DFT results

Calculations on a neutral vacancy on the Mg sublattice (V(Mg)) in Mg2Si [Fm-3m, no. 225] (24-site supercell) with hybrid DFT (HSE06) (remark: doubtful: the moment doesn't fit the electron count, so bands are partly filled on this k-mesh) yield a calculated largest gap near E_F of 0.482 eV, a calculated electronic gap between occupied and empty levels of 0.000 eV, a cell spin magnetic moment of 0.750 Bohr magnetons and a largest single-site spin moment (m_max) of 0.066 Bohr magnetons. As measured, undoped Mg2Si (antifluorite, Fm-3m) has a band gap of 0.77 eV (0 K).
Calculations on TaSe2 [P63/mmc, no. 194] with SCAN (remark: doubtful) yield an average DOS within approximately ±0.4 eV of the Fermi level of 0.625 states/eV per atom.
Calculations on AlVO4(100) [I-4m2, no. 119] (film 7.4 angstroms in thickness) with hybrid DFT (HSE06) yield a VBM depth below vacuum of 9.1 eV.
Calculations on neutral B in an interstitial position (B(i)) in face-centered cubic Pt (27-site supercell, all Δμ = 0 relative to the elemental phases) with DFT-PBE (remark: doubtful: it includes the strain energy of another functional's geometry) yield an E_form of 0.5 eV.
Calculations on a sheet of alpha-GeSe [Pnma] (1 layer) with HSE03 yield a calculated minimum direct energy gap of 1.442 eV. In experiments on GeSe (Pnma), the smallest direct gap is 1.52 eV (nanostructure, 4 layers, diffuse reflectance).
With PET-OMAD-S+D3(BJ) (machine-learned potential), we obtain for ordered Cd0.6Hg0.4Se0.2Te0.8 [I-4m2, no. 119] a heat of formation of -0.2 eV/atom.
With LAK, we obtain for ordered CdSe0.5Te0.5 [P3m1, no. 156] (remark: doubtful: it includes the strain energy of another functional's geometry) a heat of formation of -0.7 eV/atom.
With PBE+D3(BJ), we obtain for ZrSSe [P63mc, no. 186] a volume per atom of 23 A^3/atom.
Calculations on a (0001) film of Te (about 14 Å thick, with S for the outermost Te) with DFT-PBE (remark: doubtful) yield a mean nearest-neighbor separation of 2.597 Å and a nearest-neighbor distance between a substituted site and the rest of the film of 2.362 Å.
With PET-MAD-S 1.6 (machine-learned potential), we obtain for TaMoN2 [P-3m1, no. 164] (remark: without LO-TO splitting) a highest Γ-point phonon frequency of 527 1/cm.
With rev-vdW-DF2, we obtain for HfSnS2Se2 [Pm, no. 6] (remark: doubtful) a polycrystalline shear modulus in the Voigt-Reuss-Hill approximation of 16.08 GPa, a Hill-averaged Young's modulus of 41.38 GPa and a VRH Poisson's ratio of 0.287.
Calculations on Cd on the In site (Cd(In)) (next to 12 In) in AuAg4In3 [P-6m2, no. 187] (1 in every 12 substituted) with MACE-MPA-0 (machine-learned potential) yield a substitution energy of -0.1 eV.